WC predicts that fcc nickel hydride (001) (5.6 Å film) has a work function Φ of 4.9 eV.
PBE gives trigonal KNaGe7 (11-20) [P3m1, trigonal] (9.4 Å film) a mean nearest-neighbour (NN) spacing of 2.713 angstrom, a height difference between the highest and lowest nuclei in the film of 9.585 angstrom and a shortest nearest-neighbor distance of 2.524 angstrom.
PBE predicts that orthorhombic LiP5 (100) [Pna21, orthorhombic] (5.3 Å film) has a specific surface energy of 0.6 J m⁻².
PET-MAD-S 1.6+D3(BJ) (machine-learned potential) predicts that cubic silver oxide [Pn-3m, cubic] has an atomic volume of 18 Å³ per atom. Experimentally, Ag2O (Pn-3m) has a volume of 17.50 Å³/atom (diffraction).
WC gives the (101) surface of Co2B [I4/mcm] (6.4 Å film) a net magnetic moment μ of 0.7 μB per atom.
SCAN predicts that tetragonal BaPd2PAs [P4mm, tetragonal] (remark: doubtful: it includes the strain energy of another functional's geometry) has an E_form of -0.9 eV/atom.
LDA predicts that Al_Si (site 5 of 5) in monoclinic silicon carbide (SiC) [Cm, monoclinic] (1 in 15) has a D(E) averaged from about 0.4 eV below to about 0.4 eV above EF of 0.065 states/eV per atom.
LDA gives the (110) surface of RuCuAl2 [P4/mmm] (6.4 Å film) a specific surface energy of 1.9 J m⁻².
PET-OMat-S (machine-learned potential) predicts that a neutral N vacancy (next to 3 Mo and 3 Ti) in Ti3MoAl2N2 [P3m1] (32-atom cell, from the pure elements) has a ΔEf of 2.6 eV.
MACE-MPA-0 (machine-learned potential) predicts that Mg3ZnO4 [P3m1] has an atomic volume of 12 Å³ per atom.
rVV10 predicts that an isolated sheet of orthorhombic chromium(III) oxychloride (CrOCl) [Pmmn, orthorhombic] (2 layers) has a hole eff. mass (directional harmonic avg.) of 0.738 m₀ and a largest single-site spin moment (m_max) of 2.400 μB.
r2SCAN+rVV10 predicts that P_O (next to 4 Zn) in tetragonal ordered Mg0.25Zn0.75O [P-4m2, tetragonal] (1 in 16) (remark: doubtful) has a total magnetic moment per cell of 0.333 μB and a largest single-site spin moment (m_max) of 0.093 μB.